DFT results

compound	space group	system	theory	remark	result	measured
Au3Fe	C2/m	-	EAM (force field)	-	lowest Γ-point phonon frequency excluding acoustic modes (imaginary reported as negative) 62.49 cm⁻¹	-
Ge1 S4 Sc2	-	freestanding sheet	LDA	doubtful	WF 5.9 eV	-
TiGeO4	P-421m	-	GGA-PBEsol	-	directionally averaged hole effective mass (harmonic mean) 1.633 mₑ	-
trigonal ordered Sn0.75Si0.25Se2	P-3m1, #164	-	PBE+D3(BJ)	-	V/N 24 Å^3/atom	-
orthorhombic Al1 B4 Hf1	Pmmm, #47	-	PET-OMat-S (machine-learned potential)	-	V/N 9 Å^3/atom	-
monoclinic Al1 Ga2 N6 Sc3	Cm, #8	+1.6% isotropic strain within the (100) plane	GGA-PBE	-	V/N 13 Å^3/atom	-
1T-PtSe2	-	-	LDA	doubtful	density of states within about 0.2 eV of the Fermi energy 0.245 states/eV per atom; Fermi velocity averaged over the Fermi surface 4.525 10⁵ m/s	-
monoclinic Ag5 Bi2 Cu1	Pm, #6	-	PET-MAD-S 1.6 (machine-learned potential)	-	heat of formation 0.1 eV per atom	-
trigonal Bi2 O6 Sr1	P-31m, #162	-	MACE-MPA-0 (machine-learned potential)	-	V/N 17 Å^3/atom	volume 15.77 Å³/atom (diffraction)
Bi5Sb3	R3m	-1.6% uniaxial strain along [11-20]	r²SCAN	-	calculated band-gap energy 0.0 eV	-
monoclinic S5 Sb2	C2/m, #12	-	GGA-PBEsol	-	V/N 23 Å^3/atom	-
vacancy-ordered double perovskite Cs2PdBr6	-	-	PET-OMAD-S (machine-learned potential)	-	V/N 33 Å^3/atom	-
orthorhombic La2 O7 Ti2	Cmc21, #36	sheared by +3.6% between the [010] and [100] axes	r²SCAN	-	energy relative to the unstrained structure 3.897 meV/atom; τ 2.729 GPa	-
GaAl2Bi3	P3m1	-	PET-MAD-S 1.6 (machine-learned potential)	-	incompressibility 44 GPa	-
LuYOsCu	F-43m	-	GGA-PBEsol	-	C44 59.33 GPa; Poisson's ratio (Hill) 0.314; isotropic aggregate VP 4.028 km s⁻¹; vt (polycrystal) 2.099 km s⁻¹; elastic Debye temperature θD 263.2 K	-
trigonal ordered Ge0.125Si0.875	P3m1, #156	-	GGA-PBEsol	without LO-TO splitting	highest-frequency Γ mode without LO–TO splitting 497 cm⁻¹	-
rhombohedral ordered Ga0.5Al1.5O3	R-3, #148	+3% uniaxial strain parallel to [0001]	CHGNet 0.3.0 (machine-learned potential)	-	energy relative to the unstrained structure 5.998 meV/atom; uniaxial tensile stress (negative in compression) 6.682 GPa	-
ScTlS2	P63/mmc	+5.4% shear strain between [0001] and [1-100]	r²SCAN	-	average nearest-neighbor distance 2.715 angstrom; min. S–1NN distance 2.585 angstrom; distance from sulfur to the furthest atom in its first coordination sphere 2.618 angstrom	-
orthorhombic Cl1 Nd1 O1	Cmme, #67	-	GGA-PBEsol	-	V/N 18 Å^3/atom	Cl1 Nd1 O1 (P4/nmm): volume 18.25 Å³/atom (diffraction)
rhombohedral Ag1 Co7 O8	R-3m, #166	-	GGA-PBE	-	heat of formation -0.5 eV per atom	-
ZrS2	-	sheet, on the lattice of TiS2	PW91+SOC	doubtful: the gap is so narrow that the bands may be crossed or inverted	calculated minimum direct energy gap 1.091 eV	-
tetragonal Ba1 P2 Pd2	P4/mmm, #123	-	r²SCAN	without LO-TO splitting	highest-frequency Γ mode without LO–TO splitting 344 cm⁻¹	-
tetragonal Cu1 Sb2 Si1	P4/mmm, #123	-	GGA-PBEsol	-	lowest Γ-point phonon frequency excluding acoustic modes (imaginary reported as negative) 28.05 cm⁻¹	-
cubic PbTiO3	-	relaxed from Pm-3m	r²SCAN	doubtful: it includes the strain energy of another functional's geometry	heat of formation -2.5 eV per atom	PbTiO3 (macedonite, P4mm): formation enthalpy -1198.7 kJ/mol (298.15 K)
tetragonal La1 Li1 Nb2 O7	I-4m2, #119	-	LDA	doubtful: it includes the strain energy of another functional's geometry	heat of formation -3.2 eV per atom	-
tetragonal Ni3P	-	-	GGA-PBE	-	V/N 11 Å^3/atom	volume 10.98 Å³/atom (diffraction)
monoclinic ordered Sn0.25Ge0.75Se0.25S0.25Te0.5	Pm, #6	-	HSE06@PBE	-	calculated minimum direct energy gap 1.196 eV	-
rhombohedral ordered CdSe0.5Te0.5	R3m, #160	+2% isotropic strain within the (0001) plane	bond-order (force field)	-	V/N 31 Å^3/atom	-
Sc2HfO5	Cmc21	-1.2% uniaxial strain along [100]	WC	doubtful	directionally averaged hole effective mass (harmonic mean) 1.191 mₑ	-
BaAl2ZrO6	R32	-	GGA-PBEsol	-	directionally averaged hole effective mass (harmonic mean) 1.040 mₑ	-
NiAs-type CrSb	-	at p = 5 GPa	MACE-MPA-0 (machine-learned potential)	-	lowest Γ-point phonon frequency excluding acoustic modes (imaginary reported as negative) 133.8 cm⁻¹	-
rhombohedral Al1 Ga1 O3	R-3, #148	R-3-type order, 62% pairs of dissimilar atoms	LDA	doubtful: it includes the strain energy of another functional's geometry	E_rel (reference: R32 ordering, 75% unlike pairs) 5.046 meV/atom	-